* Y3Sc2BN6 [P2/m]: PET-OMat-S (machine-learned potential) (remark: without LO-TO splitting) highest zone-center phonon 642 cm⁻¹
* rock-salt caesium fluoride [Fm-3m]: WC (remark: without LO-TO splitting) highest zone-center phonon 112 cm⁻¹; vs experiment: CsF (Fm-3m): highest zone-centre phonon 127 cm⁻¹ (film, far-infrared transmission)
* Na2HCl [R-3m], +1% biaxial strain in the (10-10) plane, other dimensions held: GGA-PBE (remark: without LO-TO splitting) highest zone-center phonon 637 cm⁻¹
* GeS, sheet, +1% biaxial strain in its plane: PET-OMat-S (machine-learned potential) (remark: without LO-TO splitting) highest zone-center phonon 330 cm⁻¹
* MoSn3S8 [R-3m]: PET-OMat-S (machine-learned potential) (remark: without LO-TO splitting) highest zone-center phonon 299 cm⁻¹
* SnGeO4 [Cmmm], +1% biaxial strain in the (001) plane: DFT-LDA (remark: without LO-TO splitting) highest zone-center phonon 772 cm⁻¹
* WZ indium(III) phosphide, +2% biaxial strain in the (0001) plane, other dimensions held: PBE+D3(BJ) (remark: without LO-TO splitting) highest zone-center phonon 314 cm⁻¹; vs experiment: unstrained InP (zinc blende (B3), F-43m): highest zone-centre phonon 306.9 cm⁻¹ (confocal micro-Raman)
* HfSeS [P-3m1], +3% biaxial strain in the (0001) plane: optB88-vdW (remark: without LO-TO splitting) highest zone-center phonon 304 cm⁻¹
* ScAg [Pm-3m], on the lattice of LaAg: r2SCAN+rVV10 (remark: without LO-TO splitting) highest zone-center phonon 59 cm⁻¹
* bismuth scandium oxide [R-3c]: GGA-PBE (remark: without LO-TO splitting) highest zone-center phonon 646 cm⁻¹
* molybdenum(IV) selenide, 2D sheet: rev-vdW-DF2 (remark: without LO-TO splitting) highest zone-center phonon 344 cm⁻¹
* In3GaSe3S [P3m1], -4.5% biaxial strain in the (0001) plane, other dimensions held: PET-OMat-S+D3(BJ) (machine-learned potential) (remark: without LO-TO splitting) highest zone-center phonon 301 cm⁻¹